Calculated properties

revPBE+D3 run on RbC8 (space group Fddd) finished: lattice parameter along the a axis = 4.972 Å, lattice constant b = 8.612 Å, cell parameter along the c axis = 22.407 Å; vs measured: a = 4.94, c = 22.73 Å (KC8 type, on the paper's own axes)
DFT-r2SCAN run on C15 LaRu2 (space group Fd-3m, cubic) finished: lattice parameter along the a axis = 7.690 Å; vs measured: a = 7.702 Å (cubic Laves phase, MgCu2 type)
PBE+D3 run on LaTi2Al20 (space group Fd-3m, cubic) finished: lattice parameter along the a axis = 14.555 Å; vs measured: a = 14.771 Å (298 K, diffraction)
SCAN run on Cd4As2Br3 (space group Pa-3, cubic) finished: lattice parameter along the a axis = 12.697 Å; vs measured: a = 12.625 Å (150 K, diffraction)
BEEF-vdW run on L12 FePd3 finished: lattice parameter along the a axis = 3.924 Å; vs measured: a = 3.854 Å (AuCu3 type, 296 K, partially ordered, 12% Pd on Fe sites, X-ray powder diffraction)
revPBE+D3 run on CsTmZnTe3 (space group Cmcm, orthorhombic) finished: lattice parameter along the a axis = 4.301 Å, lattice constant b = 16.730 Å, cell parameter along the c axis = 11.411 Å; vs measured: a = 4.347, b = 16.712, c = 11.516 Å (153 K, diffraction, on the paper's own axes)
PBE+D3 run on RbBa2P5O15 (space group Pc, monoclinic) finished: lattice parameter along the a axis = 8.732 Å, lattice constant b = 7.343 Å, cell parameter along the c axis = 13.934 Å, β = 128.46 deg
BEEF-vdW run on pyrochlore LHO (space group Fd-3m, cubic) finished: lattice parameter along the a axis = 10.861 Å; vs measured: a = 10.78 Å (pyrochlore)
B3LYP run on ZnCr2O4 (space group Fd-3m) finished: lattice parameter along the a axis = 8.395 Å; vs measured: a = 8.327 Å (spinel, X-ray diffraction)
RPBE run on pyrite-type osmium diselenide finished: lattice parameter along the a axis = 6.043 Å; vs measured: a = 5.94 Å (C2 (pyrite type), diffraction)
RPBE run on EuF2 (space group Fm-3m) finished: lattice parameter along the a axis = 5.996 Å; vs measured: a = 5.8 Å (fluorite, 298 K)
rVV10 run on Na2O2 (space group P-62m) finished: lattice parameter along the a axis = 6.219 Å, cell parameter along the c axis = 4.465 Å; vs measured: a = 6.22, c = 4.47 Å
rev-vdW-DF2 run on Nb5Ge3 (space group I4/mcm, tetragonal) finished: lattice parameter along the a axis = 10.174 Å, cell parameter along the c axis = 5.134 Å; vs measured: a = 10.14, c = 5.15 Å (W5Si3 type, phase composition given as NbGe0.54)
DFT (LDA) run on L21 Cu2MnAl finished: lattice parameter along the a axis = 5.762 Å; vs measured: a = 5.949 Å
revTPSS run on Cs2ZnGe3Te8 (space group P212121) finished: lattice parameter along the a axis = 8.212 Å, lattice constant b = 13.373 Å, cell parameter along the c axis = 18.870 Å; vs measured: a = 8.134, b = 13.114, c = 18.826 Å (293 K, diffraction, on the paper's own axes)
r²SCAN+rVV10 run on wurtzite-stannite Cu2CdGeS4 (space group Pmn21) finished: lattice parameter along the a axis = 7.665 Å, lattice constant b = 6.502 Å, cell parameter along the c axis = 6.271 Å; vs measured: a = 7.692, b = 6.555, c = 6.299 Å (diffraction, on the paper's own axes)
r²SCAN+D4 run on huntite-type yttrium aluminium borate finished: lattice parameter along the a axis = 9.272 Å, cell parameter along the c axis = 7.200 Å; vs measured: a = 9.287, c = 7.243 Å (X-ray powder diffraction)
BLYP run on zinc-blende ZnSe (space group F-43m) finished: lattice parameter along the a axis = 5.843 Å; vs measured: a = 5.67 Å (298 K)
MS2 run on LiNbO3-type lithium metatantalate finished: lattice parameter along the a axis = 5.124 Å, cell parameter along the c axis = 13.776 Å; vs measured: a = 5.153, c = 13.78 Å (rhombohedral perovskite)
DFT-HSE06 run on LaAuSb2 (space group P4/nmm, tetragonal) finished: lattice parameter along the a axis = 4.420 Å, cell parameter along the c axis = 10.696 Å; vs measured: a = 4.436, c = 10.432 Å (diffraction)
revTPSS run on Hf2Au (space group I4/mmm, tetragonal) finished: lattice parameter along the a axis = 3.210 Å, cell parameter along the c axis = 11.560 Å; vs measured: a = 3.231, c = 11.606 Å (diffraction)
revPBE+D3 run on fluorite calcium difluoride finished: lattice parameter along the a axis = 5.505 Å; vs measured: a = 5.45 Å
r²SCANh run on thortveitite-type Mn2P2O7 (space group C2/m) finished: lattice parameter along the a axis = 6.620 Å, lattice constant b = 8.557 Å, cell parameter along the c axis = 4.544 Å, β = 102.72 deg; vs measured: a = 6.62, b = 8.578, c = 4.538 Å (powder, 296 K, X-ray diffraction, on the paper's own axes)
revPBE run on rock-salt ThN (space group Fm-3m) finished: lattice parameter along the a axis = 5.191 Å; vs measured: a = 5.158 Å (NaCl-type, 298 K, recommended average)
optB86b-vdW run on CeIn3 (space group Pm-3m, cubic) finished: lattice parameter along the a axis = 4.668 Å; vs measured: a = 4.68 Å (AuCu3 type)
r²SCAN-L run on tantalum(IV) chloride (space group C2/m, monoclinic) finished: lattice parameter along the a axis = 12.133 Å, lattice constant b = 6.776 Å, cell parameter along the c axis = 8.339 Å, β = 131.40 deg; vs measured: a = 11.898, b = 6.775, c = 8.145 Å (diffraction cell quoted from ICSD 402406, on the paper's own axes)
vdW-DF2 run on NaLiHSiB3O8 (space group P2_1/c, monoclinic) finished: lattice parameter along the a axis = 6.841 Å, lattice constant b = 13.964 Å, cell parameter along the c axis = 7.783 Å, β = 124.16 deg
BEEF-vdW run on Li2Pt3B (space group P4_332, cubic) finished: lattice parameter along the a axis = 6.872 Å; vs measured: a = 6.755 Å (filled β-Mn type)
vdW-DF2 run on paraelectric caesium dihydrogen phosphate finished: lattice parameter along the a axis = 5.040 Å, lattice constant b = 6.395 Å, cell parameter along the c axis = 7.910 Å, β = 107.36 deg; vs measured: a = 7.912, b = 6.383, c = 4.882 Å (295 K, on the paper's own axes)
HSE06+D3 run on Be3Al2Si6O18 beryl finished: lattice parameter along the a axis = 9.182 Å, cell parameter along the c axis = 9.157 Å; vs measured: a = 9.215, c = 9.192 Å (beryl)
vdW-DF3-opt2 run on diamond-cubic germanium finished: lattice parameter along the a axis = 5.718 Å; vs measured: a = 5.657 Å (fcc lattice)
DFT-r2SCAN run on Rb2Cu2TiS4 (space group P4_2/mcm, tetragonal) finished: lattice parameter along the a axis = 5.591 Å, cell parameter along the c axis = 13.294 Å; vs measured: a = 5.605, c = 13.154 Å (153 K, diffraction)